Computed values

crystal & space group & case & lab value & theory & RI at 589 nm (incl. excitons) \\
\hline
monoclinic Ca$_{5}$B$_{3}$O$_{9}$F & Cm, no. 8 & - & - & HSE06+BSE & 1.751 \\
YHO2 & P21/m & - & - & HSE06+BSE & 1.969 \\
trigonal lanthanum yttrium lutetium oxide (La$_{3}$YLu$_{2}$O$_{9}$) & P3m1, no. 156 & (10$\bar{1}$0) in-plane biaxial strain of -3% & - & HSE06+BSE & 2.164 \\
tetragonal potassium aluminum selenide (KAlSe$_{2}$) & I$\bar{4}$2d, no. 122 & at p = 8 GPa & - & G0W0+BSE & 2.391 \\
tetragonal ordered MgSn$_{0.5}$Si$_{0.5}$N$_{2}$ & I$\bar{4}$, no. 82 & (001) in-plane biaxial strain of -3% & - & G0W0+BSE & 2.259 \\
orthorhombic ordered Sr$_{0.5}$Ca$_{0.5}$Y$_{2}$O$_{4}$ & Amm2, no. 38 & - & - & HSE06+BSE & 2.053 \\
ZrO2 & Pca21 & +1.5% biaxial strain in the (010) plane & unstrained ZrO2 (phase not stated): refractive index = 2.2 (at 633 nm) & HSE06+BSE & 2.337 \\
orthorhombic-I HfO2 & Pbca & -1% uniaxial strain along [100] & unstrained HfO2 (phase not stated): refractive index = 1.95 (infrared) & HSE06+BSE & 2.227 \\
tetragonal mercurous iodide (HgI) & I4/mmm, no. 139 & - & - & G0W0+BSE & 3.145 \\
triclinic ordered LiAl$_{0.5}$Ga$_{0.5}$S$_{0.5}$Se$_{1.5}$ & P1, no. 1 & - & - & HSE06+BSE & 2.523 \\
trirutile magnesium tantalate & - & -4.5% (001) biaxial strain, out-of-plane dimension fixed & unstrained MgTa2O6 (P42/mnm): refractive index = 2.07 (in the basal plane, direct focusing in a polarizing microscope) & HSE06+BSE & 2.316 \\
rhombohedral perovskite lanthanum aluminate & - & (10$\bar{1}$0) in-plane biaxial strain of +1% & unstrained LaAlO3 (R-3c): refractive index = 2 (single crystal, at 611 nm) & HSE06+BSE & 2.143 \\
tetragonal cesium lead fluoride (CsPb$_{2}$F$_{5}$) & I4/mmm, no. 139 & - & - & HSE06+BSE & 2.018 \\
LiAlSe2 & I-42d & - & - & HSE06+BSE & 2.415 \\
Ge2H12B2N2 & P21/c & at 1 GPa & - & G0W0+BSE & 1.910 \\
orthorhombic gallium oxybromide (GaOBr) & Pmmn, no. 59 & - & - & HSE06+BSE & 2.184 \\